Task: estimate the r2SCAN result for alpha-molybdenum diboride (+1% uniaxial strain along [1-100]).
Answer: V/N 9 Å³/atom
In experiments on unstrained MoB2 (P6/mmm), the volume is 8.36 Å³/atom (diffraction).

Task: estimate the LDA result for ZrAgF6 (Fm-3m) (remark: doubtful: it includes the strain energy of another functional's geometry).
Answer: formation energy per atom -2.9 eV/atom

Q: What does r2SCAN give for K2CuC2O6 (Fdd2) (at 9 GPa)?
A: The V/N is 12 Å³/atom.
Experiment gives K2CuC2O6 (Fdd2) at ambient pressure a volume of 14.11 Å³/atom (diffraction).

Q: What does HSE06 give for SiSn (Pnnm)?
A: The calculated band gap is 1.0 eV.

Q: What does vdW-DF give for Sn4Zn4Te3Se5 (Cm) (remark: doubtful: it includes the strain energy of another functional's geometry)?
A: The total energy minus that of the Cmm2 configuration in which 58% of pairs are unlike is -8.985 meV per atom.

Q: What does SOGGA give for LiCuSnTe3 (P21/m)?
A: The near-Fermi-level density of states (DOS, window half-width ≈ 0.4 eV) is 0.277 states/eV per atom.

Q: What does HSE12s give for ScAl3C3 (P63/mmc)?
A: The calculated lowest direct band-gap energy E_dir is 2.389 eV and the hole eff. mass (directional harmonic avg.) is 0.328 m_0.

Q: What does LDA give for MgCdS2 (P3m1) (on the lattice of MgZnS2)?
A: The hole eff. mass (directional harmonic avg.) is 0.509 m_0.

Task: estimate the TASK result for LiHS (lithium hydrosulfide) (Pmc21).
Answer: hole eff. mass (directional harmonic avg.) 1.159 m_0

Q: What does PBEsol give for cubic perovskite lanthanum aluminate?
A: The strong-absorption edge at α = 10 × 10⁴ cm⁻¹ is 4.670 eV, the power reflection coefficient at 589 nm is 15.23 %, the optical constant n at 589 nm is 2.280, the extinction coefficient at 589 nm is 0.000, the optical constant n at 193 nm is 2.498 and the extinction coefficient at 193 nm is 0.600.
Experimentally, LaAlO3 (phase not stated) has a refractive index of 4.98 (at 299792 nm, at 1 THz).

Q: What does rVV10 give for C2H4O2SSe (Pc)?
A: The formation energy per atom is -0.3 eV/atom.

Task: estimate the HSE03 result for WNi3 (Pmmn).
Answer: calculated band gap 0.0 eV

Q: What does PBEsol give for Pb2SeS3 (Pma2)?
A: The formation energy per atom is -0.3 eV/atom.

Q: What does optB88-vdW give for SrPtI6 (R-3m) (remark: doubtful: the gap is so narrow that the bands may be inverted)?
A: The hole eff. mass (directional harmonic avg.) is 1.476 m_0.

Task: estimate the MACE-MPA-0 (machine-learned potential) result for LuRhIn5 (P4/mmm).
Answer: stiffness matrix element C44 36.12 GPa, isotropic Poisson ratio (VRH) 0.294, isotropic aggregate VP 3.633 km/s, polycrystalline shear wave velocity 1.964 km/s and elastic-constant Debye temperature TD 229.3 K

Q: What does SCAN+rVV10 give for ZrMnPt2 (P4/mmm)?
A: The formation energy per atom is -1.0 eV/atom.

Task: estimate the rVV10 result for C28H32CdO9 (C2) (remark: doubtful: the cell isn't fully relaxed).
Answer: formation energy per atom -0.4 eV/atom

Task: estimate the rVV10 result for C6H8O4 (P1) (at 4 GPa).
Answer: V/N 7 Å³/atom
Experimentally, C6H8O4 (P1) at ambient pressure has a volume of 9.21 Å³/atom (293 K, diffraction).

Q: What does SevenNet-l3i5 (machine-learned potential) give for SrAg2S2 (C2/c)?
A: The V/N is 23 Å³/atom.

Q: What does PBEsol give for Ni4Ag3 (I4/mmm)?
A: The calculated band gap is 0.0 eV.

Task: estimate the r2SCAN result for SrRu2Pb2 (I4/mmm) (on the lattice of SrRu2Ge2).
Answer: near-Fermi-level density of states (DOS, window half-width ≈ 0.2 eV) 0.515 states/eV per atom

Q: What does HSE06 give for HfTi2Cr2N5 (R3m) (+0.8% biaxial strain in the (0001) plane)?
A: The magnetic moment is 0.5 μB/atom.

Q: What does MN15 give for KScC2O6 (R-3)?
A: The calculated lowest direct band-gap energy E_dir is 7.999 eV and the median optical transition energy is 15.85 eV.

Task: estimate the GW (G0W0@r²SCAN) result for NaVBr6 (F-43m).
Answer: calculated lowest direct band-gap energy E_dir 1.641 eV and median optical transition energy 2.837 eV

Task: estimate the r²SCAN+D3(BJ) result for C8H4N2S2 (P21/c) (at 2 GPa) (remark: without LO-TO splitting).
Answer: highest phonon wavenumber at q = 0 (without LO–TO splitting) 3239 1/cm

Task: estimate the r2SCAN result for Mg4NiPdGe2 (P-6m2).
Answer: mass per unit volume 4.973 g/cm3, average nearest-neighbor distance 2.632 Å, cell parameter a 4.287 Å, lattice constant c 8.549 Å and mean distance d_avg of the 11 nearest atoms from the Ni site 2.733 Å

Q: What does HSE06 give for Hf2ZrSiO8 (P-42m)?
A: The cell parameter a is 4.982 Å, the lattice constant c is 4.995 Å, the mass per unit volume is 8.094 g/cm3 and the average nearest-neighbor distance is 1.890 Å.

Task: estimate the vdW-DF3-opt1 result for SeO2 (selenium dioxide) (P42/mbc) (-3.6% uniaxial strain along [100]).
Answer: calculated lowest direct band-gap energy E_dir 3.694 eV

Q: What does LDA give for NaLaTi2O6 (sodium lanthanum titanate) (P4/mmm) (+1.6% uniaxial strain along [110])?
A: The calculated lowest direct band-gap energy E_dir is 2.029 eV.

Task: estimate the WC result for V2MoO8 (Cmm2) (-1% biaxial strain in the (010) plane).
Answer: calculated lowest direct band-gap energy E_dir 1.180 eV

Task: estimate the LAK result for Rb2GeBr2I2 (I4/mmm) (+2% biaxial strain in the (001) plane).
Answer: electron effective mass m* 0.24 m_0

Q: What does r2SCAN give for MoSiGe (P3212) (-1.5% biaxial strain in the (11-20) plane) (remark: doubtful: the gap is so narrow that the bands may be crossed or inverted)?
A: The calculated band gap is 0.1 eV.